Computed values

compound	symmetry	system	functional	remark	result	lab value
intermetallic PdAgCu2	P4/mmm	(001) in-plane biaxial strain of +1.5%	PBEsol	-	strain normal to the (001) plane -2.528 %	-
La-123 (Ba2LaCu3O7)	-	(001) in-plane biaxial strain of -3%	PBEsol	-	calculated band gap 0.00 eV	-
In3GaP4	Pmmm	-	PBEsol	-	volume 19.9 Å³ per atom	-
Mg2OsH6	Fm-3m	+2% biaxial strain in the (111) plane	PW91	-	energy relative to the unstrained cell 2.752 meV/atom; mean in-plane stress, positive in tension 3.086 GPa	-
VZr2CN2	Immm	-	PET-OMat-S (machine-learned potential)	-	volume 11.4 Å³ per atom	-
indium gallium aluminum nitride In6GaAlN8	Pm	(001) in-plane biaxial strain of -0.5%	PBE	doubtful: the gap is so narrow that the bands may be crossed or inverted	calculated smallest direct gap 0.028 eV	-
indium aluminum oxide InAlO3	P6_3/mmc	-	HSE06	-	calculated band gap 4.01 eV	-
palladium bismuth aluminum bromide Pd3Bi2AlBr2	I-4m2	-	PBE+D3(BJ)	-	density of states within about 0.2 eV of the Fermi level 0.320 states/eV per atom	-
CdZnSiO4	Pmma	-	MACE-MPA-0+D3(BJ) (machine-learned potential)	-	volume 11.2 Å³ per atom	-
tantalum tungsten molybdenum phosphide TaWMo4P6	Pmm2	(010) in-plane biaxial strain of +1.6%, no out-of-plane cell relaxation	PBEsol	-	calculated band gap 0.00 eV	-
sodium manganese antimonide NaMnSb	P4/nmm	uniaxial strain ∥ [110]: +1%	PBEsol	-	net moment 0.00 μB per atom	-
MnAs2O4	P4_2/mbc	-	PBEsol	not the ground state	density 4.238 g/cm³; mean distance to the nearest neighbour 1.843 Å; lattice constant a 8.548 Å; lattice constant c 5.766 Å; mean distance from the Mn site to its 6 nearest neighbours 2.134 Å	-
γ-InSe	R3m	-	PET-OMat-S+D3(BJ) (machine-learned potential)	-	bulk modulus 28 GPa	bulk modulus 24 GPa (γ, single crystal, single-crystal XRD)
cesium gold titanium fluoride Cs2AuTiF6	Fm-3m	pressure: 3 GPa	rSCAN	-	density of states at the Fermi level 0.585 states/eV per atom	-
magnesium lanthanum oxide MgLa2O4	I4/mmm	uniaxial strain ∥ [110]: +0.8%	PBE	-	energy relative to the unstrained cell 0.444 meV/atom; uniaxial stress, positive in tension 1.333 GPa	-
Cd3ZnSe2Te2	P3m1	ε = -4.5% along [0001], all other strain components zero	SevenNet-0 (machine-learned potential)	without LO-TO splitting	top optical phonon 209 cm⁻¹	-
SiGe3	P3m1	(0001) in-plane biaxial strain of +3%	PBE	-	volume 24.2 Å³ per atom	-
intermetallic MnFeNi6	P4/mmm	pressure: 10 GPa	PBEsol	-	density of states within about 0.4 eV of the Fermi level 0.903 states/eV per atom; spin polarisation near the Fermi level -14.80 %; largest spin moment on one atom 3.044 μB	-
iron cobalt boride Fe5Co3B4	Cm	(010) in-plane biaxial strain of -0.8%	LDA	doubtful	density of states within about 0.4 eV of the Fermi level 1.002 states/eV per atom	-
titanium oxide TiO2	P3_121	-	GFN1-xTB (tight binding)	-	calculated smallest direct gap 3.198 eV	TiO2 (anatase, I41/amd): smallest direct gap 3.5 eV
Zn4Se2TeS	Pmm2	-	LDA	doubtful: it includes the strain energy of another functional's geometry	energy relative to the I-42m order 4.704 meV/atom	-
intermetallic Pd2CuSn	Pmm2	-	vdW-DF-cx	-	density of states within about 0.2 eV of the Fermi level 0.415 states/eV per atom	-
Si5GeN8	Pm	+4.5% biaxial strain in the (001) plane	PBE	-	volume 11.6 Å³ per atom	-
ZnO	P63/mmc	-	PBEsol	doubtful: it includes the strain energy of another functional's geometry	energy relative to the zinc blende structure 263.2 meV/atom	-
inverse perovskite Ba3PbO	-	-	r2SCAN	-	volume 33.7 Å³ per atom	volume 32.54 Å³/atom (diffraction)
HgAsNI2	Amm2	pressure: 1.5 GPa	LDA	-	calculated smallest direct gap 1.355 eV	-
titanium tin carbide Ti5SnC6	C2/m	-	SevenNet-0 (machine-learned potential)	-	lowest optical phonon at the zone centre (negative if imaginary) 119.3 cm⁻¹	-
NaLiNb2O6	R3	-	PBEsol	-	hole mass (harmonic mean over directions) 2.598 m_e	-
GeSn2N4	P21/m	+2% uniaxial strain along [001]	AM05	-	energy relative to the unstrained cell 1.908 meV/atom; uniaxial stress, positive in tension 2.050 GPa	-
intermetallic Zr10Al3Sn3	P-62m	-	SevenNet-0 (machine-learned potential)	-	energy of formation -0.48 eV per atom	-
lead zirconium titanium oxide Pb2ZrTiO6	P4/mmm	-	r2SCAN	doubtful: it includes the strain energy of another functional's geometry	energy of formation -2.64 eV per atom	-
SnSO4	-	sheet	HSE06@PBE	-	calculated smallest direct gap 5.574 eV	-